HSE06 gives Sr3WO6 in Cc a formation energy of -2.78 eV per atom.
r2SCAN+rVV10 gives Li2PtF6 in P42/mnm a volume of 10.6 Å³ per atom. Measurements on Li2PtF6 (P42/mnm) find a volume of 10.93 Å³/atom (150 K, diffraction).
the study of a defect (r2SCAN, against HSE06's band edges) predicts that hydrogen at an interstitial site (H_i) in orthorhombic Cd4 S3 Se1 in Pmn2_1 has a defect's formation energy in mid-gap, under the growth that favours it of 1.24 eV.
r²SCAN gives the (1 0 1) surface of orthorhombic B1 Ba1 Bi1 O4 in Pnma a surface energy of 0.30 J/m².
HSE06 predicts that wurtzite-kesterite Cu2ZnSnS4 has a computed band gap of 1.36 eV.
r²SCAN gives rhombohedral N4 Sc3 Zr2 in R-3m a net magnetic moment of 0.00 μB per atom.
HSE06, as a correction to r2SCAN+rVV10 gives the (001) surface of BaLaCuSe3 in Pnma an ionisation energy by HSE06 of 3.41 eV and an electron affinity by HSE06 of 1.48 eV.
r2SCAN with spin-orbit coupling predicts that chalcopyrite CuGaTe2 in I-42d (temperature: 300, doping: 20) has a conductivity mass with 10²⁰ electrons per cm³ at 300 K of 0.27 mₑ, a peak power factor with electrons at 300 K for 10 fs of 6.8 μW/(cm K²), a peak power factor with electrons at 300 K for 10 fs along the best axis of 7.6 μW/(cm K²), a conductivity mass with 10²⁰ holes per cm³ at 300 K of 0.48 mₑ, a peak power factor with holes at 300 K for 10 fs of 5.0 μW/(cm K²) and a peak power factor with holes at 300 K for 10 fs along the best axis of 5.0 μW/(cm K²).
r2SCAN+U, scaled to measurement predicts that orthorhombic Cd2 Cl5 Rb1 in Cmcm has an energy of Mn²⁺'s emission from r2SCAN+U of 2.03 eV.
r2SCAN+rVV10 gives a neutral vacant tellurium site (VTe) in hexagonal Ac2 Pt1 Te1 in P6_3/mmc a change of the net moment by a vacancy of 0.00 μB.
PBEsol gives tetragonal In2 Sb1 Se1 in P4/mmm a bulk modulus of 59 GPa.
r2SCAN+U gives a neutral O vacancy in CoTa2O6 in P42/mnm (O-rich) a formation energy of 6.73 eV.
r2SCAN+rVV10 gives the (112) surface of tetragonal scheelite BiVO4 in I41/a a surface energy of 0.71 J/m².
r²SCAN gives cubic perovskite BaMoO3 in Pm-3m (no spin) a density of 7.09 g/cm³, a cohesive energy of 5.86 eV/atom and a states at Fermi level of 0.378 per eV per atom. As measured, BaMoO3 (cubic perovskite, Pm-3m) has a density of 7.08 g/cm³ (theoretical density).
RPBE gives the (1 1 0) surface of cubic Ni2 Sn1 Zn1 in Fm-3m (slab: large) an adsorption energy of H by RPBE of -0.253 eV.
r2SCAN+rVV10 predicts that orthorhombic N6 Y1 Zr4 in Cmcm has a bulk modulus of 221 GPa.